We ran HSE06 on UWB4 (Cmmm) (remark: doubtful) and found that its net magnetic moment is 0.27 μB per atom. When Cs2RbVF6 (P-1) is calculated with PBE+U, the lattice constant a is 6.638 Å, the lattice constant b is 6.638 Å and the lattice constant c is 6.674 Å. When ScPd2 (Fd-3m) is calculated with PET-OMat-S (machine-learned potential) (remark: without LO-TO splitting), the highest zone-center phonon frequency is 295 cm⁻¹. We ran HSE06 on NiAs-type BaO (P6_3/mmc) (biaxially strained by -1% in the (10-10) plane) (remark: doubtful: two programs disagree under PBEsol) and found that its hole mass (harmonic mean over directions) is 0.834 m_e. When SrNbPO2 (P4/mmm) is calculated with MACE-MPA-0 (machine-learned potential), the shear modulus (Hill average) is 50.70 GPa, the Young's modulus (Hill average) is 132.9 GPa, the elastic constant C11 is 221.1 GPa, the elastic constant C12 is 119.6 GPa, the elastic constant C13 is 45.71 GPa and the elastic constant C33 is 201.1 GPa. When HfZrCu2Ga2 (P-6m2) is calculated with HSE06, the density of states within about 0.4 eV of the Fermi level is 0.512 states/eV per atom. We ran PET-OMat-S (machine-learned potential) on NaIBr2 (R-3m) (remark: without LO-TO splitting) and found that its highest zone-center phonon frequency is 160 cm⁻¹. When tetragonal WO3 (P4/nmm) ([100]–[001] shear strain: +2.25%) is calculated with HSE06, the mean distance to the nearest neighbour is 1.816 Å, the shortest distance from W to its first shell of neighbours is 1.739 Å and the longest distance from W to its first shell of neighbours is 1.893 Å. When WCo5 (Cmmm) is calculated with r²SCAN, the volume is 11.3 Å³ per atom. When AlB2-type CrB2 (P6/mmm) is calculated with r²SCAN, the bulk modulus is 245 GPa. In experiments on CrB2 (P6/mmm), the bulk modulus is 230 GPa (powder, high-pressure X-ray diffraction). We ran mBEEF on LuNiGa5 (P4/mmm) and found that its density of states within about 0.2 eV of the Fermi level is 0.357 states/eV per atom. We ran r²SCAN on Ta8Li (I4/mmm) and found that its volume is 17.7 Å³ per atom. When RuNi2AlC (P4/mmm) is calculated with PBEsol, the bulk modulus is 242 GPa. We ran HSE06 on AlGa3N4 (Amm2) and found that its calculated smallest direct gap is 3.593 eV and its hole mass (harmonic mean over directions) is 0.716 m_e. Experiment gives AlGa3N4 (alloy, P63mc) a band gap of 3.95 eV (film, 106 nm, 300 K, spectroscopic ellipsometry). When Mo3InO9 (P6mm) (uniaxial strain ∥ [0001]: +2.4%) is calculated with r²SCAN, the volume is 14.6 Å³ per atom. When TaV3Ir2Co4 (Pmn2_1) is calculated with PBEsol, the volume is 12.3 Å³ per atom. When MgHgZn2TeSe3 (Cm) ((001) biaxial strain, ε∥ = +3%, ε⊥ = 0) is calculated with r²SCAN, the hole mass (harmonic mean over directions) is 0.277 m_e, the energy relative to the unstrained cell is 15.37 meV/atom and the mean in-plane stress, positive in tension is 2.962 GPa. We ran r²SCAN on CdRhSi2 (P4/nmm) (fixed ZnRhSi2 cell) and found that its mean distance to the nearest neighbour is 2.444 Å and its mean distance from the Cd site to its 13 nearest neighbours is 2.890 Å. We ran r²SCAN on Ru2Ir9Co (P4/mmm) (biaxially strained by +0.5% in the (100) plane) and found that its calculated band gap is 0.00 eV. We ran PBEsol on MgZnInAl2 (I4mm) and found that its volume is 19.8 Å³ per atom. We ran r2SCAN+D3(BJ) on Se3S (C2) (ordered C2 structure with 0% unlike-atom pairs) and found that its formation energy is 0.01 eV per atom. We ran G0W0+BSE on scheelite SrWO4 (I41/a) and found that its binding energy of the lowest direct exciton is 1.806 eV, its energy of the lowest bright exciton is 5.658 eV and its refractive index at 589 nm with excitons is 1.873. Measurements on it find a refractive index of 1.8618 (at 589 nm, in the basal plane). We ran r²SCAN on Ga2Al2As3Sb (P3m1) and found that its volume is 24.3 Å³ per atom. We ran PBEsol on Ti3SnN (Cmcm) and found that its elastic Debye temperature is 461.8 K. We ran rVV10 on Si8H19AlCl2N2 (P2_1) and found that its formation energy is -0.24 eV per atom. When TeAsI (C2/m) is calculated with vdW-DF3-opt1, the formation energy is -0.28 eV per atom. When W2S (C2/m) is calculated with MVS, the calculated band gap is 0.00 eV. When Be2SSe (I-42d) ((100) biaxial strain, ε∥ = -3%, ε⊥ = 0) is calculated with TASK (remark: doubtful), the mean electron effective mass is 0.34 electron masses. When Fe4MnPd3 (P4/mmm) is calculated with HSE06, the calculated band gap is 0.00 eV. When Sr4MgZn3Ge4 (Imm2) is calculated with r²SCAN, the volume is 25.2 Å³ per atom. When CsZn4Bi2As (P4/mmm) is calculated with PET-OMat-S (machine-learned potential) (remark: doubtful: the cell is unstable against strain in DFT), the shear modulus (Hill average) is 13.73 GPa, the Young's modulus (Hill average) is 34.71 GPa, the elastic constant C11 is 54.23 GPa, the elastic constant C12 is 21.55 GPa, the elastic constant C13 is 11.79 GPa and the elastic constant C33 is 32.51 GPa. When Pt10CuNi (P2/m) is calculated with optB86b-vdW, the density of states within about 0.4 eV of the Fermi level is 1.113 states/eV per atom, the spin polarisation near the Fermi level is -7.61 % and the largest spin moment on one atom is 0.709 μB.